## Al3GaO4 (space group C2), -1% biaxial strain in the (001) plane
HSE06 results
calculated band-gap energy: 3.22 eV

## C12H16Cl4N2O6Pt (space group P-1), 2 GPa
HSE06+D3(BJ) results
calculated band-gap energy: 2.70 eV

## CsK2InBr4 (space group I4/mmm), 2 GPa
HSE06 results
calculated band-gap energy: 3.03 eV

## In3GaNAs3 (space group R3m)
PBEsol results
calculated band-gap energy: 0.00 eV

## Pb2Zn3S5 (space group R3m), 6 GPa
r2SCAN results
calculated band-gap energy: 0.57 eV

## Cs2BaPb2Te4 (space group C2/m), +3.6% shear strain between [001] and [010]
HSE12 results
calculated band-gap energy: 1.55 eV

## In4S4SeTe (space group C2/m)
HSE06 results
calculated band-gap energy: 0.00 eV

## Ba2MgWO6 (space group P4/mmm), P4/mmm-type order, 67% pairs of dissimilar atoms
HSE06 results
calculated band-gap energy: 2.54 eV

## C18H10Br2N2O4 (space group P2_1/c), 2 GPa
LDA results
calculated band-gap energy: 0.33 eV

## MoPd6Au2 (space group C2/m)
SOGGA results
calculated band-gap energy: 0.00 eV

## WAlO4 (space group P2_1/c)
r2SCAN results
calculated band-gap energy: 0.00 eV

## ordered GeSe0.25Te0.75 (space group Pm), [100] axis strained uniaxially by -0.8%
GW (G0W0 from HSE06) results
calculated band-gap energy: 0.33 eV

## In2Ni3As (space group R-3m)
vdW-DF2 results
calculated band-gap energy: 0.00 eV

## SnSeTe (space group C2/m), +1% biaxial strain in the (100) plane, other dimensions held
OFR2 results
calculated band-gap energy: 0.00 eV

## Mg2ZnHgSe4 (space group Cm), +2% [100] uniaxial strain, lateral dimensions fixed
DD-PBE0 results
calculated band-gap energy: 1.82 eV

## Lu2Sc3GaN6 (space group Pm)
HSE06 results
calculated band-gap energy: 1.27 eV

## β-acetonitrile (C2H3N) (space group Cmc21), at 2 GPa
r2SCAN+D3(BJ) results
calculated band-gap energy: 6.41 eV

## MnFe2PdPt2 (space group P4mm)
HSE06 results
remark: not the ground state; doubtful: the cell isn't fully relaxed
calculated band-gap energy: 0.00 eV

## IrNi5 (space group Cmmm)
PBEsol+DMFT results
calculated band-gap energy: 0.00 eV

## B5NPSb3 (space group Cm)
HSE06 results
calculated band-gap energy: 0.00 eV

## TiRuSi (space group Pnma)
HSE12s results
calculated band-gap energy: 0.00 eV

## NbIrSi (space group P-62m)
PBEsol results
calculated band-gap energy: 0.00 eV

## PdTe2 (space group Pa-3), 4 GPa
HSE06 results
calculated band-gap energy: 0.00 eV
experiment: PdTe2 (P-3m1) at ambient pressure: band gap = 0 eV (a metal, no gap)

## NaCuCdS2 (space group P3m1), 4.5 GPa
DSH results
calculated band-gap energy: 2.16 eV